DFT results

[HSE06] Ca4Ta2O9 (P-3c1): E_form = -3.15 eV per atom
[r2SCAN] Nb4Mo3Ru (Pmmm): K_0 = 231 GPa
[r2SCAN+U] V3MoO6 (R3), neutral Mo vacancy, Mo-rich: formation enthalpy = 2.28 eV
[r2SCAN] KSrVO4 (2 1 0) (P212121): surface energy = 0.61 J/m²
[r2SCAN] ScAsTe (Pnma): static dielectric constant for point-charge screening = 34.3
[the study of doping limits (r2SCAN+rVV10, against HSE06's band edges)] HgSb4Te7 (P-3m1): n-type Fermi-level limit below E_C = 0.106 eV
[r2SCAN+rVV10] cubic SrTiO3: calculated direct gap E_g^dir = 2.63 eV; vs experiment: smallest direct gap = 3.85 eV (spectroscopic ellipsometry at room temperature)
[r2SCAN] alpha-Ti3AlC2, silicon dissolved at low concentration: E_sol(Si_C) = 1.82 eV, ΔH_sol(Si on C site) at saturation = 3.27 eV, Si_C defect relaxation volume ΔV_rel = 12.4 Å3
[r2SCAN+rVV10] Mg2Ag3 (I4/mmm): calculated E_gap = 0.00 eV
[the study of doping limits (r2SCAN, against HSE06's band edges)] Lu3SbO7 (Cmcm): n-type Fermi-level limit below E_C = 1.18 eV, p-type Fermi-level pinning energy above the valence-band maximum = 1.32 eV
[r2SCAN] Pt3Au (R-3m): net magnetic moment μ = 0.00 μB per atom
[r2SCAN] NaSbS2 (C2/m): net magnetic moment μ = 0.00 μB per atom